DFT results

Within HSE06 hybrid DFT, Ba2LaAsO6 in Fm-3m is found to have a calculated smallest direct gap of 5.626 eV.

LaMg4NaSb4 in No. 10 was studied in PET-OMat-S+D3(BJ) (machine-learned potential), where its V/N equals 28.0 Å³/atom.

Within r2SCAN meta-GGA, CoCuRb2F6 in No. 12 is found to have a largest local spin magnetic moment μ_spin of 2.830 μB.

ZrSiC2 in No. 187 was studied in DFT-LDA, where its electronic density of states near the Fermi level (within about 0.2 eV) equals 0.354 states/eV per atom and its average electron speed at the Fermi level equals 3.161 10⁵ m/s.

B2 OsHf was studied in DFT (PBEsol), where its ρ equals 18.35 g cm⁻³, its nearest-neighbor distance averaged over all atoms equals 2.788 Å, its cell length a equals 3.219 Å and its average of the 8 shortest interatomic distances from the Os site equals 2.788 Å. Experiment gives it a = 3.239 Å (diffraction).

Al3As2P in No. 156 was studied in PBE+D3, where its elastic stiffness c13 equals 36.75 GPa, its elastic stiffness c33 equals 150.0 GPa, its elastic stiffness c44 equals 38.14 GPa, its polycrystalline Poisson's ratio ν (Hill average) equals 0.256, its empirically estimated Vickers hardness equals 6.535 GPa and its longitudinal sound speed in the polycrystalline material equals 6.370 km s⁻¹.

ordered HfGe0.5Si0.5O4 in No. 82 (-3% (110) biaxial strain) was studied in MACE-MPA-0 (machine-learned potential), where its ΔE vs. the undeformed cell equals 22.03 meV atom⁻¹ and its average in-plane normal stress (+ tensile, − compressive) equals -11.59 GPa.

WGeSi in Cmcm (-0.8% uniaxial strain along [100]) was studied in DFT-LDA, where its V/N equals 13.9 Å³/atom.

Pb2ZrTiO6 in Amm2 (-0.75% biaxial strain in the (001) plane) was studied in DFT (PBE), where its V/N equals 14.6 Å³/atom.

Within Tersoff (force field), ZnO (-2% [11-20] uniaxial strain) is found to have a V/N of 11.7 Å³/atom. Measurements on unstrained ZnO (P63mc) find a volume of 11.90 Å³/atom (293 K, diffraction).

BiHgS2 in No. 156 was studied in DFT (PBE) (remark: without LO-TO splitting), where its highest Γ-point phonon frequency equals 270 cm-1.

NbSSe in No. 164 was studied in PBE+D3(BJ), where its ρ equals 5.656 g cm⁻³, its nearest-neighbor distance averaged over all atoms equals 2.505 Å, its cell length a equals 3.367 Å, its c-axis lattice parameter equals 12.20 Å and its average of the 6 shortest interatomic distances from the Nb site equals 2.530 Å.

ordered NiS0.5Se0.5 in No. 166 was studied in revPBE, where its calculated bandgap energy equals 0.00 eV.

InAs (-0.8% (001) biaxial strain) was studied in DFT-LDA, where its V/N equals 27.2 Å³/atom. Experimentally, unstrained InAs (F-43m) has a volume of 27.79 Å³/atom (diffraction).

Sr3Cr2InO8 in Pmm2 was studied in PBE+U, where its magnetization M equals 0.00 Bohr magnetons per atom.

A two-dimensional (2D) nanosheet of WSeTe (+2% equibiaxial in-plane strain) was studied in DFT (PBE), where its effective mass of electrons equals 0.33 m0.

Hg6SSe4Te in No. 156 was studied in PET-OMat-S (machine-learned potential), where its elastic stiffness c44 equals 12.30 GPa, its polycrystalline Poisson's ratio ν (Hill average) equals 0.340, its longitudinal sound speed in the polycrystalline material equals 2.787 km s⁻¹, its vt (polycrystal) equals 1.372 km s⁻¹ and its elastic-constant Debye temperature TD equals 145.7 K.

Within DFT (PBEsol), In2Al3As5 in C2 (-1% biaxial strain in the (001) plane) is found to have a V/N of 24.5 Å³/atom.

PbMg2I6 in R3m (-2.4% uniaxial strain along [0001], other dimensions held) was studied in PBE+D3(BJ), where its nearest-neighbor distance averaged over all atoms equals 3.020 Å, its minimum first-shell coordination distance d_min of I equals 2.933 Å and its longest I bond length in the first coordination shell equals 3.192 Å.

PtNi3Ge4 in P4/mmm (at 15 GPa) was studied in PET-OMat-S (machine-learned potential), where its V/N equals 12.7 Å³/atom.

Within DFT (PBE), antiperovskite GaFe3N in No. 221 (ferromagnetic (111) planes stacked antiferromagnetically) is found to have a ρ of 7.661 g cm⁻³ and a nearest-neighbor distance averaged over all atoms of 2.050 Å.

Within SCAN, CuCdGaO3 in P3m1 (on the lattice of CuCdInO3) is found to have an electronic density of states near the Fermi level (within about 0.2 eV) of 0.272 states/eV per atom.

BiSnFe2O6 in No. 146 was studied in r2SCAN meta-GGA, where its largest local spin magnetic moment μ_spin equals 4.000 μB.

Within DFT (PBEsol), SnHfO4 in No. 59 is found to have a lowest zone-center optical phonon frequency (negative if imaginary) of -68.91 cm-1, a relative permittivity εr (electronic contribution, averaged over directions) of 5.228 and a zero-frequency electronic refractive index (directional average) of 2.287.

TaSr2ScO6 in No. 25 (+1% [100] uniaxial strain) was studied in DFT (PBE), where its mean ε_trans equals -0.225 %.

ordered Mg0.5Hg0.5S in No. 160 was studied in r2SCAN meta-GGA, where its calculated bandgap energy equals 1.13 eV.

Within HSEsol, CuNiRh2F12 in P-1 is found to have a calculated bandgap energy of 1.63 eV.

Within DFT (PBEsol), Pd4Au3Ag2Cd3 in P-3m1 is found to have a formation energy per atom of -0.22 eV per atom.

Within DFT (PBE), ordered ZnSn0.5Ge0.5O3 in No. 146 (-1.5% (0001) biaxial strain) is found to have a V/N of 10.7 Å³/atom.

Hf3ZrO8 in P-4m2 was studied in DFT (PBE) (remark: without LO-TO splitting), where its highest Γ-point phonon frequency equals 654 cm-1.

GeSi7 in R3 (+2.25% shear strain between [1-100] and [0001]) was studied in DFT (PBEsol), where its electronic density of states near the Fermi level (within about 0.2 eV) equals 0.129 states/eV per atom, its ΔE vs. the undeformed cell equals 1.774 meV atom⁻¹ and its tangential stress equals 1.357 GPa.

Al2Hg3S6 in No. 146 was studied in DFT-LDA (remark: doubtful: it includes the strain energy of another functional's geometry), where its formation energy per atom equals -0.65 eV per atom.